First-principles data

compound & space group & case & method & volume [Å³/atom] & observed \\
\hline
C6H6In2Cl2Se4 & P-1 & at 1 GPa & CHGNet 0.3.0+D3(BJ) (machine-learned potential) & 16 & - \\
PtZn7Ni & Fmm2, #42 & - & r²SCAN+rVV10 & 13 & - \\
HfMoNb & P4/nmm & - & PBEsol & 18 & - \\
Ag2HfSO6 & R3, #146 & - & SevenNet-l3i5 (machine-learned potential) & 13 & - \\
ThZrTiO6 & Cm, #8 & uniaxial strain ε = -0.8% along [100] & r²SCAN+rVV10 & 14 & - \\
In2Ga5P6Sb & R3m, #160 & under biaxial strain of +2.25% in the (0001) plane & r²SCAN & 24 & - \\
Pd7Pb & Fm-3m, #225 & at 6 GPa & r²SCAN & 15 & - \\
Pb5Sn2Se7 & Immm, #71 & Immm chemical order, 43% hetero-pairs & r²SCAN & 29 & - \\
SrZrF6 & R-3 & - & r²SCAN & 22 & - \\
BaAg2SnSe2Te2 & Fmm2, #42 & - & HSE06 & 32 & - \\
ordered In0.75Ga0.25N & R-3m, #166 & at 5 GPa & GFN1-xTB (tight binding) & 13 & - \\
Ir2Ni & P-3m1, #164 & under biaxial strain of -1.5% in the (11-20) plane & MACE-MPA-0 (machine-learned potential) & 13 & - \\
hafnium(IV) silicate (HfSiO4) & F-43m, #216 & uniaxial strain ε = -1.2% along [110] & AM05 & 23 & unstrained HfSiO4 (I41/amd): volume = 10.73 Å³/atom (diffraction) \\
Ga4NP2As & Cm, #8 & uniaxial strain ε = +3% along [001] & GFN1-xTB (tight binding) & 21 & - \\
AgYF4 & P4/mmm, #123 & - & r²SCAN & 14 & - \\
Bi3Se4 & R-3m & -3% biaxial strain in the (0001) plane & r²SCAN+D3(BJ) & 29 & unstrained Bi3Se4 (R-3m): volume = 29.67 Å³/atom (diffraction) \\